DFT results

When Ga7Ta8ReF48 in P1 is calculated with DFT (r2SCAN), the K0 is 9 GPa.
When ScAl7N8 in Cm is calculated with DFT (r2SCAN), the K0 is 199 GPa.
When HgGaSbTe in Pmm2 is calculated with r2SCAN+rVV10, the K0 is 46 GPa.
When monoclinic Dy2NiIr in P2_1/m is calculated with DFT (r2SCAN), the K0 is 99 GPa.
We ran DFT-PBEsol on monoclinic Ti16GaSi31 in C2 and found that its K0 is 152 GPa.
When Ag2CrO4 in Pnma is calculated with DFT (r2SCAN), the K0 is 66 GPa. Experimentally, it has a bulk modulus of 52 GPa (powder, 295 K, X-ray diffraction in a diamond-anvil cell to 3.5 GPa).
We ran DFT (r2SCAN) on cubic Sc16MnCu32Ga15 in Im-3m and found that its K0 is 118 GPa.
When hexagonal Zr5Sb3Se in P6_3/mcm is calculated with DFT (r2SCAN), the K0 is 118 GPa.
When orthorhombic PdZnIn in Pnma is calculated with DFT (r2SCAN), the K0 is 104 GPa.
We ran DFT (r2SCAN) on monoclinic Ba3CaP2Br2 in Cm and found that its K0 is 28 GPa.
We ran DFT (r2SCAN) on orthorhombic Sc4RhCu3 in Pmmm and found that its K0 is 107 GPa.
When ReGa26As27 in F-43m is calculated with DFT (r2SCAN), the K0 is 73 GPa.
We ran r2SCAN+D4 on orthorhombic Te2SeO7 in Pmn2_1 and found that its K0 is 33 GPa.
When rhombohedral thallium(I) hexafluoroantimonate in R-3m is calculated with r2SCAN+U, the K0 is 21 GPa.
We ran DFT (r2SCAN) on SrTa2Nb2O6 in P4/mmm and found that its K0 is 218 GPa.
When Fe48ZnSn15 in Fmm2 is calculated with DFT (r2SCAN), the K0 is 123 GPa.
We ran DFT (r2SCAN) on hexagonal TaNi7 in P-6m2 and found that its K0 is 228 GPa.
When orthorhombic GdMoC2 in Pnma is calculated with DFT (r2SCAN), the K0 is 198 GPa.
We ran DFT (r2SCAN) on orthorhombic CaGd2O4 in Pnma and found that its K0 is 97 GPa.
When Hf7ZrO16 in P1 is calculated with r2SCAN+rVV10, the K0 is 227 GPa.
When hexagonal BaMn(CO3)F2 in P6_3/m is calculated with r2SCAN+U, the K0 is 67 GPa.
We ran r2SCAN+U on monoclinic Ti2TaO6 in C2/m and found that its K0 is 246 GPa.
We ran r2SCAN+rVV10 on cubic BaAg7Cl12 in Im-3 and found that its K0 is 49 GPa.
When monoclinic LiTa11Si24 in C2 is calculated with DFT-PBEsol, the K0 is 185 GPa.
We ran DFT (r2SCAN) on MnFeAl in Pnma and found that its K0 is 122 GPa.
When orthorhombic HoZr2Pb in Cmcm is calculated with DFT (r2SCAN), the K0 is 78 GPa.
We ran DFT (r2SCAN) on tetragonal Ru2Be2Ga in I4/mmm and found that its K0 is 207 GPa.
We ran DFT (r2SCAN) on monoclinic pentasulfur hexanitride in C2/c and found that its K0 is 8 GPa.
When trigonal HgAs2 in P-3m1 is calculated with r2SCAN+rVV10, the K0 is 27 GPa.
When hexagonal ThPdSi in P6_3mc is calculated with DFT-PBEsol, the K0 is 133 GPa.
We ran r2SCAN+rVV10 on hexagonal BaCu in P6_3/mmc and found that its K0 is 18 GPa.
When tetragonal NbIn in I4/mmm is calculated with r2SCAN+rVV10, the K0 is 110 GPa.